First-principles data

compound; symmetry; functional; remark; result; observed
Ag6PbBr8; Fm-3m; HSE; -; theoretical minimum vertical gap between the valence and conduction bands 2.18 eV; -
4H-GaP; P63mc, No. 186; HSE; -; "theoretical minimum vertical gap between the valence and conduction bands 2.33 eV; bandgap calculated with spin–orbit coupling (SOC) 2.18 eV"; "GaP (F-43m): smallest direct gap 2.74 eV (gap at the Γ point); GaP (zinc blende, F-43m): band gap 2.34 eV (10 K)"
HfSnN2; R-3m; HSE; -; "theoretical minimum vertical gap between the valence and conduction bands 1.12 eV; bandgap calculated with spin–orbit coupling (SOC) 0.09 eV"; -
Ba3MgTe2S3; P-62m, No. 189; HSE; -; theoretical minimum vertical gap between the valence and conduction bands 1.14 eV; -
K2BaHgSb2; Pmc21, No. 26; HSE; -; theoretical minimum vertical gap between the valence and conduction bands 0.35 eV; -
WSeS; P-3m1, No. 164; HSE; -; theoretical minimum vertical gap between the valence and conduction bands 1.20 eV; WSeS (alloy, P63/mmc): optical gap 1.77 eV (1 layer, micro-photoluminescence peak)
Bi3SbS6; P21, No. 4; HSE; -; theoretical minimum vertical gap between the valence and conduction bands 1.59 eV; -
InF3; Pnma; r²SCAN; -; theoretical minimum vertical gap between the valence and conduction bands 4.12 eV; InF3 (R-3c): band gap 8.2 eV
K2SnH6; Fm-3m; HSE; -; theoretical minimum vertical gap between the valence and conduction bands 2.64 eV; -
cervantite (SbO2); -; HSE; -; theoretical minimum vertical gap between the valence and conduction bands 3.32 eV; band gap 3.26 eV (powder, UV-vis absorption at room temperature)
RaTaNbSe4; Pbcm; HSE; -; "theoretical minimum vertical gap between the valence and conduction bands 1.00 eV; density 7.57 g/cm3; energy relative to competing phases 12 meV per atom"; -
Ge2Br; P-3m1; HSE; -; theoretical minimum vertical gap between the valence and conduction bands 0.72 eV; -
Mg2GaSbN4; Pmn21, No. 31; HSE; -; "theoretical minimum vertical gap between the valence and conduction bands 2.64 eV; bandgap calculated with spin–orbit coupling (SOC) 2.64 eV"; -
KSbO2; C2/c, No. 15; HSE; -; theoretical minimum vertical gap between the valence and conduction bands 2.81 eV; -
Ba3TeO6; I4/m, No. 87; r²SCAN; -; theoretical minimum vertical gap between the valence and conduction bands 4.30 eV; -
ZnGa2SiN4; I-42m; HSE; -; theoretical minimum vertical gap between the valence and conduction bands 3.99 eV; -
Mg2As2Te2Se3; P-3m1, No. 164; HSE; -; theoretical minimum vertical gap between the valence and conduction bands 1.40 eV; -
CaMgAu4O8; I-4; HSE; -; theoretical minimum vertical gap between the valence and conduction bands 3.13 eV; -
NaSmCoTaO6; Pmn21, No. 31; HSE; 4f levels left out; theoretical minimum vertical gap between the valence and conduction bands 3.31 eV; -
NaAgCu2O4; P-1, No. 2; r2SCAN+U; -; theoretical minimum vertical gap between the valence and conduction bands 0.41 eV; -
Sm7Ir3O18; P-1, No. 2; HSE; 4f levels left out; theoretical minimum vertical gap between the valence and conduction bands 0.25 eV; -
Be2VN3; Cmc21, No. 36; r2SCANh; -; "theoretical minimum vertical gap between the valence and conduction bands 2.86 eV; density 3.58 g/cm3; energy relative to competing phases 50 meV per atom"; -
NaBa4Ge2ON5; P-1, No. 2; HSE; -; theoretical minimum vertical gap between the valence and conduction bands 2.79 eV; -
Si2B3O7N; R32, No. 155; r²SCAN; -; theoretical minimum vertical gap between the valence and conduction bands 5.91 eV; -